Calculations on Y4Zn3In [R-3m, #166] with r²SCAN yield a lattice constant a of 5.112 Å and a lattice constant c of 25.11 Å. Calculations on MgLa2Ir4Si3 [C222, #21] with r²SCAN yield a lattice constant a of 5.897 Å, a lattice constant b of 5.899 Å and a lattice constant c of 10.38 Å. With r²SCAN, we obtain for Sn3Ge4Si5 [Cm, #8] a lattice constant a of 21.30 Å, a lattice constant b of 4.070 Å and a lattice constant c of 6.741 Å. With GGA-PBEsol, we obtain for I on the Se site (I_Se) in Ag4TiSe4 [I-4, #82] (1 of 20 replaced) a lattice constant a of 6.079 Å, a lattice constant c of 11.70 Å, a mean distance from the doped site to its 5 nearest neighbours of 3.222 Å and a change in volume per atom of 0.744 %. With r²SCAN, we obtain for Ge on the Ga site (Ge_Ga) (site 1 of 3) in In3Ga3Al2Sb8 [Cm, #8] (1 of 9 replaced) a lattice constant a of 7.746 Å, a lattice constant b of 4.471 Å, a lattice constant c of 29.22 Å, a mean distance from the doped site to its 4 nearest neighbours of 2.738 Å and a change in volume per atom of 0.620 %. Calculations on S substituting for O (6-fold site) in BaLaFeNbO6 [I-4] (1 in 24) with r²SCAN yield a lattice constant a of 5.666 Å, a lattice constant c of 8.459 Å, a mean distance from the doped site to its 2 nearest neighbours of 2.341 Å and a change in volume per atom of 3.584 %. With r²SCAN, we obtain for Ba3BiO [R-3m] a lattice constant a of 7.700 Å and a lattice constant c of 9.437 Å. With HSE, we obtain for α-LaB3O6 a lattice constant a of 9.973 Å, a lattice constant b of 8.169 Å and a lattice constant c of 6.535 Å. Measurements on it find b = 8.172 Å (structure refinement in I2/c, on the paper's own axes).